First-principles data

Ti2PtNiSi2 (P21/m, no. 11), (010) surface, 3.7 Å thick layer | DFT-PBEsol | mean NN distance 2.394 Å | film thickness measured between the outermost atomic centers 2.435 Å | minimum nearest-neighbour distance 2.275 Å
alpha-titanium(III) bromide, two-dimensional crystal, 2-layer | DFT (LDA) | electronic DOS in a window of about ±0.2 eV centered on the Fermi energy 0.741 states/eV per atom | spin polarisation in the vicinity of the Fermi level 97.63 % | maximum local spin moment 0.856 μ_B
BAlN2 (Pmn21, no. 31), (010) surface, 20.2 Å thick layer | PET-MAD-S 1.6 (machine-learned potential) | E_surf 6.1 J/m2
Hf3S2Se2Te2 (C2/m, no. 12) | PBE+D3(BJ) | enthalpy of formation -1.3 eV per atom
Al4HfZrC5 (Cm, no. 8), tin incorporated on the aluminum sublattice (site 2 of 4), 1 out of 12 | DFT-PBE | electronic DOS in a window of about ±0.4 eV centered on the Fermi energy 0.102 states/eV per atom
CaPd3O4 (Pm-3n, no. 223) | SCAN | electronic DOS in a window of about ±0.4 eV centered on the Fermi energy 0.154 states/eV per atom
Ta2NbC3 (P-3m1, no. 164) | PET-OMAD-S (machine-learned potential) (remark: without LO-TO splitting) | highest phonon wavenumber at q = 0 (without LO–TO splitting) 682 cm⁻¹
KLaPdO3 (C2/m), (100) surface, 19.6 Å film | revPBE | electron affinity (EA) 2.4 eV
ordered Ge0.3Si0.7 (Imm2, no. 44) | DFT-PBE | mean atomic volume 21 Å^3/atom
antifluorite Li2S (Fm-3m) | DFT-PBE | highest Γ-point phonon frequency of the simulation cell 498.6 cm⁻¹
Cs3RbAs4O8 (Pm, no. 6) | DFT (r2SCAN) | excess enthalpy over a mechanical mixture of Pbcm RbAsO2 and Pbcm CsAsO2 4.178 meV/atom
Cu3Al (P21/m, no. 11), (010) surface, 4.0 Å thick layer | DFT-PBEsol | workfunction 4.5 eV
Cs2AgInBr3Cl3 (Fmm2, no. 42) | DFT-PBEsol | highest Γ-point phonon frequency of the simulation cell 238.8 cm⁻¹
Zn3HgS2Te2 (P3m1, no. 156) | Stillinger-Weber (force field) | Hill-averaged shear modulus GH 30.08 GPa | Hill-averaged Young's modulus 80.19 GPa | stiffness matrix element C11 135.5 GPa | stiffness matrix element C12 68.93 GPa | stiffness matrix element C13 51.28 GPa | stiffness matrix element C33 112.7 GPa
ordered CsBr0.5Cl0.5 (Fm-3m, no. 225) | PBE+D3(BJ) | polycrystalline transverse sound velocity 1.456 km s⁻¹ | elastic Debye temperature θD 143.6 K
NiRhCuAl (Pmm2, no. 25) | DFT-PBEsol | minimum optical phonon frequency ω_min at the Γ point (imaginary modes negative) 146.5 cm⁻¹
Ca2Bi (I4/mmm) | DFT-PBE | mean atomic volume 34 Å^3/atom [experiment: volume = 30.71 Å³/atom (diffraction)]
gamma-YDS (P21/c, no. 14), (010) surface, 5.4 Å thick layer | DFT (r2SCAN) | ionization potential (IP) 6.4 eV
ZrPtSe3Te (P3m1), neutral Pt vacancy, 24-atom cell | r²SCAN+D3(BJ) | electronic DOS in a window of about ±0.4 eV centered on the Fermi energy 0.266 states/eV per atom
Hf2TiCN2 (P3m1), B substituting for C, 1 in 4 | PET-OMat-S (machine-learned potential) | substitution energy E_sub 0.8 eV
lithium gallium sulfide (LiGaS2), (11-20)-cut slab, ca. 8 Å thick, in the ordered crystal's own setting | PBE0@PBE | ionization potential (IP) 7.2 eV
ordered Mg0.5Zn0.5O (R-3m, no. 166), (10-10) surface, 3.5 Å thick layer | DFT (r2SCAN) | electron affinity (EA) 3.6 eV
NbWSe2Te2 (P-6m2, no. 187), antimony incorporated on the tellurium sublattice, Sb doping level: 25% | vdW-DF | electronic DOS in a window of about ±0.4 eV centered on the Fermi energy 0.408 states/eV per atom
Janus SnSSe (P3m1), sheet, 2 layers | PBEsol+D3 | computed lowest direct bandgap 1.180 eV